Computed values

With optB88-vdW, we obtain for ScInTe3 (#160) a volume of 33.5 Å³/atom.
With r2SCAN meta-GGA, we obtain for Y4Ga3Sn (#44) a volume of 24.8 Å³/atom.
With r2SCANh, we obtain for nitronium tetranitratoaurate (#14) a volume of 12.8 Å³/atom. As measured, Au(NO2)(NO3)4 (P21/c) has a volume of 13.02 Å³/atom (293 K, diffraction).
Calculations on CoAl3O6 (#146) with r2SCAN+U yield a volume of 8.5 Å³/atom.
Calculations on Y4Cu2AuSb8 (I-42m) with r2SCAN+rVV10 yield a volume of 24.1 Å³/atom.
With r2SCAN+rVV10, we obtain for CaSbO2Cl (P21/m) a volume of 18.7 Å³/atom.
Calculations on LaAuAl (#62) with r2SCAN meta-GGA yield a volume of 23.1 Å³/atom.
With r2SCAN+U, we obtain for CaVP2O7 (#2) a volume of 11.7 Å³/atom.
Calculations on Ta2Fe3Ge (#166) with r2SCAN meta-GGA yield a volume of 13.7 Å³/atom.
With r2SCAN meta-GGA, we obtain for Bi3Se2S2 (#12) a volume of 30.1 Å³/atom.
Calculations on CrPtAl (#194) with r2SCAN meta-GGA yield a volume of 14.7 Å³/atom.
With r2SCAN+rVV10, we obtain for BaSiN2 (#64) a volume of 15.1 Å³/atom. Measurements on it find a volume of 15.09 Å³/atom (150 K, diffraction).
With r2SCAN+D4, we obtain for 1T-hafnium disulfide a volume of 22.8 Å³/atom.
Calculations on AgSbTe2 (R-3m) with optB86b-vdW yield a volume of 27.9 Å³/atom. As measured, AgSbTe2 (P4/mmm) has a volume of 27.91 Å³/atom (293 K, diffraction).
Calculations on Cu(BF4)F (#15) with r2SCAN meta-GGA yield a volume of 12.2 Å³/atom.
Calculations on AgTe5 (#63) with r2SCAN+rVV10 yield a volume of 29.4 Å³/atom.